With HSE06, we obtain for MgCu2SiS4 (Pmn21, #31) (biaxial ε_∥ = +0.75%, (100) plane) a lattice constant a of 7.510 Å, a lattice constant b of 6.513 Å, a lattice constant c of 6.241 Å, a density of 3.348 g/cm³, a mean distance to the nearest neighbour of 2.221 Å and a shortest distance from Mg to its first shell of neighbours of 2.437 Å. When MgCu2SiS4 (Pmn21) is measured, a = 7.563, b = 6.448, c = 6.179 Å (293 K, diffraction, on the paper's own axes). When unstrained MgCu2SiS4 (orthorhombic, Pmn21) is measured, the density is 3.392 g/cm³ (from X-ray cell). With PBEsol, we obtain for Fe2Pt2Ni3 (Cmmm, #65) (ε_[100] = +0.5%, uniaxial) a volume of 12.3 Å³ per atom. Calculations on CH4N2Se (P4/nmm, #129) (under 0.5 GPa) with GW (G0W0 from r2SCAN) yield a computed smallest direct gap of 6.440 eV. With HSE06, we obtain for NaZnCdInS4 (P1) (P1 order with 80% unlike pairs) an energy relative to the Cm order of 9.241 meV/atom. Calculations on Fe3Pt (P2/m, #10) with PBEsol yield a density of 11.94 g/cm³, a mean distance to the nearest neighbour of 2.477 Å, a lattice constant a of 2.581 Å, a lattice constant b of 4.043 Å, a lattice constant c of 4.941 Å and a β of the conventional cell of 102.1 °. Calculations on Pd3Cd (Pm-3m) with PET-MAD-S 1.6 (machine-learned potential) yield a shear modulus (Hill average) of 36.36 GPa, a Young's modulus (Hill average) of 100.5 GPa, an elastic constant C11 of 166.1 GPa, an elastic constant C12 of 131.0 GPa, an elastic constant C44 of 59.02 GPa and a Poisson's ratio (Hill average) of 0.383. Calculations on Mg2Zn3S2Se3 (Imm2, #44) (+2% (010) biaxial strain, out-of-plane dimension fixed) with PBEsol yield a mean electron mass of 0.15 electron masses. With PBEsol+DMFT, we obtain for RuIr2AgCu4 (R-3m, #166) a largest lasting moment of a d shell in the paramagnet of 0.541 μB, a largest instantaneous moment of a d shell of 1.629 μB and a mass enhancement of the quasiparticles of 1.186. Calculations on wolframite-type nickel molybdate (under 5 GPa) with r2SCAN yield a largest spin moment on one atom of 1.621 μB. When NiMoO4 (C2/m) at ambient pressure is measured, the ordered moment is 1.62 μB (for Ni, 1.5 K, neutron powder diffraction). With PBEsol, we obtain for AuIn2 (Fm-3m) (+3.6% shear strain between [001] and [110]) a shear stress of 0.833 GPa. With HSE06, we obtain for ZrTaN2 (Pmma) a computed band gap of 0.00 eV. With BEEF-vdW, we obtain for Ga3Al3N4P2 (P3m1) (-4.5% uniaxial strain along [11-20]) a density of states within about 0.4 eV of the Fermi level of 0.080 states/eV per atom. Calculations on B6PBi3Sb2 (P3m1) (+2.4% uniaxial strain along [1-100]) with LDA yield a computed band gap of 0.00 eV. With HISS, we obtain for sodium bismuth titanate (C2/c, #15) (remark: without LO-TO splitting) a top optical phonon of 930 cm⁻¹. Calculations on chalcopyrite cadmium tin phosphide (I-42d, #122) with LDA yield a computed smallest direct gap of 0.196 eV. Experiment gives CdSnP2 (I-42d) a band gap of 1.23 eV (77 K, direct, A transition, photoluminescence). With SOGGA, we obtain for CdZrO3 (Pnma) a lowest optical phonon at the zone centre (negative if imaginary) of -33.60 cm⁻¹. With PET-MAD-S 1.6 (machine-learned potential), we obtain for ZrTi2W (P4/mmm, #123) an elastic constant C44 of 27.52 GPa, a Poisson's ratio (Hill average) of 0.411, a longitudinal speed of sound in a polycrystal of 4.037 km/s, a transverse speed of sound in a polycrystal of 1.571 km/s and an elastic Debye temperature of 201.2 K. Calculations on yttrium bismuthide (Pm-3m, #221) with RPA@r2SCAN yield an energy of formation of -0.78 eV per atom. In the lab, YBi (NaCl type, Fm-3m) shows a formation enthalpy of -44 kcal/mol. Calculations on ordered In0.8Ga0.2As (I-4, #82) with r2SCAN0 yield a computed band gap of 1.36 eV. Measurements on In0.8Ga0.2As (alloy, zinc blende, F-43m) find a band gap of 0.51 eV (film, 300 K, photoluminescence). With HSE06+D3, we obtain for C6H4BrAsO2 (P1, #1) (under 2 GPa) a computed band gap of 2.89 eV. Calculations on S (Cmcm) with HSE06+D3 yield a volume of 25.8 Å³ per atom. Measurements on S (Fddd) find a volume of 25.78 Å³/atom (diffraction). Calculations on Zr3NbAl2C2 (P3m1, #156) with PBEsol yield an energy of formation of -0.68 eV per atom. With PBE0@PBE, we obtain for ordered Ga0.375Al0.625N (P1, #1) (ordered P1 structure with 50% unlike-atom pairs) a computed band gap of 5.32 eV. With PBEsol, we obtain for ZrPt7 (I4/mmm, #139) a volume of 15.5 Å³ per atom.